DFT results

Within r2SCAN, tetragonal Al2BeN4Si [I-42m] is found to have a shear modulus of 149 GPa and an elastic modulus (E) of 365 GPa. monoclinic BaO6TaV [P21] was studied in r2SCAN+rVV10, where its mass density equals 6.61 g/cm³ and its cohesive energy Ec equals 6.68 eV/atom. Within HSE06, ZnBe4Te4S [R3m] is found to have a net spin moment of 0.00 μ_B/atom. Within r2SCAN, at 300 K with vibrations, rock-salt sodium fluoride is found to have a r2SCAN volume at 300 K including vibrational effects of 12.53 Å^3/atom. Experimentally, it has a volume of 12.44 Å³/atom (303 K, diffraction).